Simulation summary

Calculations on anti-NiAs-type NbN (under 10 GPa pressure) with PET-OMAD-S (machine-learned potential) yield a compression modulus of 339 GPa. In the lab, NbN (hexagonal epsilon-NbN, P63/mmc) at ambient pressure shows a bulk modulus of 373.3 GPa (ceramic, 300 K, ultrasonic interferometry).
With hybrid DFT (HSE06), we obtain for YHfGe (P4/nmm, no. 129) a compression modulus of 92 GPa.
Calculations on Ti₆Mo₂CuNi₃ (I4mm, no. 107) with EAM (force field) yield a compression modulus of 134 GPa.
Calculations on Ba2CoAl (R3m) with DFT (PBEsol) yield a compression modulus of 17 GPa.
Calculations on TaAuPtNi (I-4m2, no. 119) with PET-OMat-S (machine-learned potential) yield a compression modulus of 220 GPa.
Calculations on Cs₂GaCl₅ (I4mm, no. 107) with DFT (PBEsol) yield a compression modulus of 11 GPa.
With SevenNet-0 (machine-learned potential), we obtain for Mg2YFe2 (I4/mmm) a compression modulus of 50 GPa.
Calculations on HfPt₂Se₆ (R-3, no. 148) with rVV10 yield a compression modulus of 37 GPa.
Calculations on Rb4AuCl3 (Pm-3m) with DFT (PBEsol) yield a compression modulus of 15 GPa.
With PET-MAD-S 1.6 (machine-learned potential), we obtain for InGaAl₄P₆ (P3m1, no. 156) a compression modulus of 78 GPa.
Calculations on Ta₂W₄Ti (R-3m, no. 166) with PET-OMat-S (machine-learned potential) yield a compression modulus of 229 GPa.
Calculations on Ta2TiRh9 (P-3m1) with PET-OMat-S (machine-learned potential) yield a compression modulus of 239 GPa.
Calculations on Sr₃Mn₂O₈ (R-3m, no. 166) with PET-OMat-S (machine-learned potential) yield a compression modulus of 78 GPa.
Calculations on Fe₂CoPb (F-43m, no. 216) with BEEF-vdW yield a compression modulus of 119 GPa.
With DFT (PBEsol), we obtain for GeSi₅C₅Sn (P3m1, no. 156) a compression modulus of 164 GPa.
Calculations on AlYGaSn (Pmmm, no. 47) with DFT (PBEsol) yield a compression modulus of 72 GPa.